First-principles data

According to r2SCAN+rVV10, the cubic SnNiMn(110) surface [F-43m, No. 216] (8.2 Å thick film) has a specific surface energy of 1.5 J/m^2.
At the r2SCAN+rVV10 level, the monoclinic Ag2SiSe3(010) surface [P2_1/c, No. 14] (10.3 Å thick film) (remark: doubtful: it includes the strain energy of another functional's geometry) shows a specific surface energy of 0.4 J/m^2.
At the DFT-r2SCAN level, a neutral nitrogen vacancy defect in cristobalite-type PNO [I2_12_12_1, No. 24] (supercell size: 48 atoms, reference: pure elements) shows a ΔE_f of 3.2 eV.
According to MACE-MPA-0 (machine-learned potential), germanium on the carbon site in cubic SnMn3C [Pm-3m, No. 221] (on 1 of 8 sublattice sites) has a substitution energy of 2.6 eV.
At the DFT-HSE06 level, I substituting for Te (site 3 of 3) in Sr2GeTe4 [Ama2] (1 in 16) shows a calculated max. energy gap near E_F of 0.866 eV and a calculated gap between the highest occupied and lowest unoccupied levels of 0.000 eV.
At the rVV10 level, Se substituting for Br (2-fold site) in RbLaTl2Br6 [R3] (16.7% Se) shows a total spin moment per cell of 0.971 Bohr magnetons and a largest on-site spin moment of 0.397 Bohr magnetons.
According to DFT-HSE06, a neutral B interstitial in Ca3Pd2 [P4/mbm] (30-atom cell) has a DOS within ~0.4 eV of E_F of 0.402 states/eV per atom.
According to HISS, cubic InZr3B [Pm-3m, No. 221] has a Poisson's ratio (Hill) of 0.195.
At the SevenNet-l3i5 (machine-learned potential) level, monoclinic K2Na2Ag2SbBi [Pm, No. 6] shows a bulk modulus B_0 of 17 GPa.
At the DFT-HSE06 level, the tetragonal Zn4AgAu5(110) surface [P4/mmm, No. 123] (8.6 Å thick film) shows a workfunction of 4.7 eV.
At the DFT (LDA) level, Fe substituting for Mn in MnO [R-3m] (under -3.6% of biaxial strain in the (0001) plane, 1 in 14) (remark: doubtful: it includes the strain energy of another functional's geometry) shows a substitution energy of 1.0 eV.
At the DFT (LDA) level, trigonal PtRu2Sc3 [P-3m1, No. 164] shows a DOS within ~0.4 eV of E_F of 0.434 states/eV per atom.
According to HSEsol+SOC, the cubic InNiPdY(110) surface [F-43m, No. 216] (9.3 Å thick film) has a DOS within ~0.2 eV of E_F of 0.454 states/eV per atom.
According to DFT-r2SCAN, trigonal SnSiTe3 [P-31m, No. 162] has a DOS within ~0.4 eV of E_F of 0.333 states/eV per atom.
At the DFT-PBEsol level, neutral rhodium on the cobalt site in rhombohedral Co3RhSb12 [R-3, No. 148] (supercell size: 32 atoms, reference: pure elements) shows a ΔE_f of -0.6 eV.
According to HSEsol, zinc on the silicon site in hexagonal silicon dioxide [P6_322, No. 182] (on 1 of 12 sublattice sites) has a calculated max. energy gap near E_F of 5.469 eV, a calculated gap between the highest occupied and lowest unoccupied levels of 1.134 eV, a total spin moment per cell of 2 Bohr magnetons and a largest on-site spin moment of 0.474 Bohr magnetons. As measured, undoped SiO2 (P3221) has an optical gap of 9.65 eV (low-loss EELS onset).
According to vdW-DF3-opt2, the orthorhombic Ni2CoVSi5(100) surface [Imm2, No. 44] (5.7 Å thick film) has a workfunction of 5.0 eV.
According to DFT-r2SCAN, orthorhombic Ga5P2As3 [Imm2, No. 44] has a harmonic mean of the directional hole effective masses of 0.180 m0.
According to HSEsol, hexagonal Zn2Pd3Hf3 [P6_3/mcm, No. 193] (remark: doubtful: the average over energy may be far from the value at the Fermi level itself, and can even change the other way) has a DOS within ~0.4 eV of E_F of 0.509 states/eV per atom.
At the DFT-PBEsol level, a neutral indium vacancy defect (next to 4 P) in monoclinic Ga6In2P7As [Cm, No. 8] (supercell size: 32 atoms, reference: pure elements) (remark: doubtful) shows a ΔE_f of 3.7 eV.
At the DFT-HSE06 level, the orthorhombic AlGaZn2La(010) surface [Imm2, No. 44] (10.5 Å thick film) (remark: doubtful: it includes the strain energy of another functional's geometry) shows a specific surface energy of 1.3 J/m^2.
According to DFT-PBEsol, hexagonal SnAuLa [P6_3mc, No. 186] has a DOS within ~0.2 eV of E_F of 0.220 states/eV per atom.
At the DFT-PBEsol level, W2CoRuCu3Ni [C2/m] shows a cell volume per atom of 12 Å³ per atom.
According to TASK, palladium on the rhodium site (site 1 of 2) in trigonal Pt7Rh4Ru [P-3m1, No. 164] (6.25% Pd doping) has a DOS within ~0.4 eV of E_F of 1.442 states/eV per atom.